{"compound": "Ge5Si3", "space_group": "No. 156", "method": "GGA-PBE", "remark": "doubtful: it includes the strain energy of another functional's geometry", "E_f [eV atom⁻¹]": 0.04}
{"compound": "silver diphosphide (AgP2)", "space_group": "No. 14", "system": "biaxially strained by +1% in the (001) plane", "method": "GGA-PBEsol", "lattice parameter a [Å]": 6.201, "lattice parameter b [Å]": 5.070, "unit-cell parameter c [Å]": 7.710, "mass per unit volume [g/cm^3]": 5.104, "average distance from each atom to its closest neighbor [Å]": 2.288, "minimum first-shell coordination distance d_min of Ag [Å]": 2.466, "experiment": "AgP2 (P21/c): a = 6.217, b = 5.059, c = 7.806 Å (on the paper's own axes); unstrained AgP2 (P21/c): density = 5.01 g/cm³"}
{"compound": "ruthenium(VIII) oxide (RuO4)", "space_group": "No. 15", "system": "biaxially strained by +0.75% in the (100) plane", "method": "r²SCAN+D3(BJ)", "electron effective mass [m_0]": 2.39}
{"compound": "zirconium hafnium nitride (ZrHfN2)", "space_group": "No. 123", "method": "LDA", "c13 [GPa]": 110.9, "c33 [GPa]": 653.1, "c44 [GPa]": 127.3, "Poisson's ratio (Voigt–Reuss–Hill average)": 0.252, "vL (polycrystal) [km/s]": 6.970, "isotropic aggregate VS [km/s]": 4.011}